triclinic PN₂F₅ in P1, No. 1 was studied in rVV10 (remark: doubtful), where its volume per atom equals 16 A^3/atom. alpha-AuO₂F₆ (at 2 GPa) was studied in vdW-DF-C09, where its volume per atom equals 12 A^3/atom. Measurements on AuO2F6 (P-1) at ambient pressure find a volume of 13.27 Å³/atom (diffraction). Within DFT-LDA, tetragonal LaGe₂NbO₈ in I4̄m2, No. 119 is found to have a volume per atom of 13 A^3/atom. tetragonal Na₂CdGeSe₄ in I4̄, No. 82 was studied in GGA-PBEsol, where its volume per atom equals 28 A^3/atom. Within vdW-DF-C09, tetragonal Li₂O in P4₂/mnm, No. 136 (+0.75% uniaxial strain along [100]) is found to have a volume per atom of 10 A^3/atom. When unstrained Li2O (Fm-3m) is measured, the volume is 8.26 Å³/atom (diffraction). Within MACE-MPA-0 (machine-learned potential), cubic YTiInGa in F4̄3m, No. 216 (remark: not the ground state) is found to have a volume per atom of 22 A^3/atom. Within vdW-DF2, monoclinic GeSi₂C₃ in Cm, No. 8 (+2% biaxial strain in the (001) plane) is found to have a volume per atom of 12 A^3/atom. orthorhombic Zr₃GeO₈ in Pmmm, No. 47 was studied in GGA-PBEsol, where its volume per atom equals 12 A^3/atom. In experiments on Zr3GeO8 (I-42m), the volume is 10.91 Å³/atom (diffraction). W2HfSi2C5 in P3m1 was studied in HSE12, where its volume per atom equals 12 A^3/atom. rhombohedral CdO in R3m, No. 160 (-1% uniaxial strain along [0001]) was studied in HSE, where its volume per atom equals 16 A^3/atom. In experiments on unstrained CdO (Fm-3m), the volume is 12.94 Å³/atom (diffraction). Within PET-OMAD-S (machine-learned potential), trigonal Mo₄As₇P in P3m1, No. 156 is found to have a volume per atom of 18 A^3/atom. cubic LiZrRhGe in F4̄3m, No. 216 was studied in MS2, where its volume per atom equals 15 A^3/atom. Within GGA-PBEsol, IrPd3 in Pm-3m is found to have a volume per atom of 14 A^3/atom. Pt2CuAl in I4/mmm was studied in HISS, where its volume per atom equals 14 A^3/atom. Within PET-OMAD-S (machine-learned potential), Pd3PtAs8 in R-3 is found to have a volume per atom of 18 A^3/atom. Within PET-OMAD-S (machine-learned potential), triclinic Y₂W₂S₉ in P1̄, No. 2 is found to have a volume per atom of 21 A^3/atom. Mg3Zn4O7 in R3m was studied in MACE-MPA-0 (machine-learned potential), where its volume per atom equals 12 A^3/atom. Within r²SCAN, RbB3S5 in P1 is found to have a volume per atom of 22 A^3/atom. tetragonal Ca₂IrAgN in P4/mmm, No. 123 was studied in r²SCAN-L, where its volume per atom equals 19 A^3/atom. Within SOGGA, Mg7In in Fm-3m is found to have a volume per atom of 22 A^3/atom. Within r²SCAN+rVV10, rhombohedral Pb₂Se₃ in R3̄m, No. 166 is found to have a volume per atom of 27 A^3/atom. tetragonal Zr₂AgCu in P4mm, No. 99 was studied in r²SCAN, where its volume per atom equals 19 A^3/atom. Cs4TlCl5 in I4 (-1.2% uniaxial strain along [100]) was studied in r²SCAN, where its volume per atom equals 41 A^3/atom. monoclinic Pt₆CdAg₃ in Pm, No. 6 (+0.75% biaxial strain in the (010) plane) was studied in HSE12s, where its volume per atom equals 16 A^3/atom.